DFT results

We ran revM06 on rock-salt YN (Fm-3m) and found that its calculated band-gap energy is 2.7 eV. Measurements on it find a band gap of 1.5 eV. When monoclinic Se3Te2 (Cc, monoclinic) (+2.4% biaxial strain in the (001) plane) is calculated with HSE06+D3(BJ), the calculated band-gap energy is 1.5 eV. Experiment gives Te0.4Se0.6 (alloy, P3121) a band gap of 1.25 eV (film, transmittance and reflectance). When orthorhombic CuC2N3 (copper(I) dicyanamide) (Cmcm, orthorhombic) (-2% uniaxial strain along [001]) is calculated with PBEsol+D3(BJ), the calculated band-gap energy is 2.6 eV. We ran r2SCAN+SOC on monoclinic Pt2Ni3Al5 (C2/m, monoclinic) (+1.5% biaxial strain in the (001) plane) and found that its calculated band-gap energy is 0.0 eV. When Ti8Ir3Ag (P4/mmm) is calculated with HSE06, the calculated band-gap energy is 0.0 eV. When trigonal MgLaNi2Al2 (P-3m1, trigonal) (on the lattice of MgLaNi2Ga2) is calculated with vdW-DF-cx, the calculated band-gap energy is 0.0 eV. When TaCo2 (Fd-3m) (+1.5% biaxial strain in the (001) plane) is calculated with MS0, the calculated band-gap energy is 0.0 eV. We ran HSE06 on Sn3Ge2Si3 (P3m1) and found that its calculated band-gap energy is 0.0 eV.